Calculated properties

| formula | symmetry | case | method | remark | result | observed |
|---|---|---|---|---|---|---|
| K3BiAs6Se12 | P-3 | - | r²SCANh | - | theoretical smallest direct gap 2.240 eV | - |
| Cs2AgCuBr6 | I4/mmm | +2% biaxial strain parallel to (001) | HSE06 | doubtful | theoretical smallest direct gap 0.541 eV | - |
| Li4HF3 | Pm-3m | - | HSE06 | - | theoretical smallest direct gap 8.627 eV | - |
| Ba3As2S8 | P-3m1 | -0.75% biaxial strain parallel to (0001) | LDA | - | theoretical smallest direct gap 0.967 eV | - |
| Sn3Ge3Cl16 | P1 | uniaxial strain ε = +4.5% along [100] | rVV10 | - | theoretical smallest direct gap 1.302 eV | - |
| Ca2BiInS5 | Cmc21 | external pressure of 2 GPa | HSE12 | - | theoretical smallest direct gap 3.086 eV | - |
| tetragonal BaTiO3 | P4mm | -1.2% uniaxial strain along [110] | HSE06 | - | theoretical smallest direct gap 3.560 eV | unstrained BaTiO3 (P4mm): smallest direct gap 3.05 eV (298 K, optical absorption) |
| W2Mo2SeTe7 | Cm | -1% biaxial strain parallel to (100) | HSE06 | - | theoretical smallest direct gap 1.301 eV | - |
| TiGeO4 | C2/m | - | evGW0@r²SCAN | - | theoretical smallest direct gap 5.580 eV; median energy of the optical transitions 9.872 eV | - |
| Ba2SrLu4O9 | R32 | external pressure of 15 GPa | PBEsol | - | theoretical smallest direct gap 3.066 eV | - |
| C6H4S4 | P21/c | - | HISS | - | theoretical smallest direct gap 2.624 eV; hole mass (harmonic mean over directions) 1.973 m_e | - |
| monochlorosilane | Cmc21 | external pressure of 1 GPa | HSE06+D3 | - | theoretical smallest direct gap 6.872 eV | - |
| ScZrTaO6 | P42nm | external pressure of 15 GPa | r2SCAN | - | theoretical smallest direct gap 4.038 eV | - |
| CuGaSi2O6 | R3 | +2% biaxial strain in the (0001) plane | rSCAN | - | theoretical smallest direct gap 0.730 eV | - |
| C6FCl2N3O6 | C2 | external pressure of 1.5 GPa | HSE06+D3 | - | theoretical smallest direct gap 3.741 eV | - |
| C2N2Te4 | P21/c | - | HSE06+D3(BJ) | - | theoretical smallest direct gap 1.848 eV; hole mass (harmonic mean over directions) 0.739 m_e | - |
| C18H10Cl2O2S2 | P-1 | uniaxial strain ε = -3.6% along [100] | HISS | - | theoretical smallest direct gap 2.200 eV | unstrained C18H10Cl2O2S2 (P-1): optical gap 2.08 eV (295 K, optical spectroscopy) |
| CAuClSe | Cmcm | - | HSE06+D3 | - | theoretical smallest direct gap 3.075 eV; hole mass (harmonic mean over directions) 1.151 m_e | - |
| MgAlInS2Te2 | C2 | - | HSE06@PBE | - | theoretical smallest direct gap 2.247 eV | - |
| ZrTeSe4 | C2/m | +3% biaxial strain parallel to (100) | HSE06+D3 | - | theoretical smallest direct gap 0.936 eV; hole mass (harmonic mean over directions) 0.197 m_e; energy relative to the unstrained cell 17.01 meV/atom; mean in-plane stress, positive in tension 3.248 GPa | - |
| C4H5IN2O | P-1 | - | TASK | - | theoretical smallest direct gap 4.535 eV | - |
| RbKS5 | Cm | - | LDA | - | theoretical smallest direct gap 1.165 eV | - |
| rocksaline MgMoN2 | - | +1.5% biaxial strain parallel to (0001) | r2SCAN | - | theoretical smallest direct gap 1.725 eV | - |
| sulfur | P3221 | - | LDA | - | theoretical smallest direct gap 2.341 eV | - |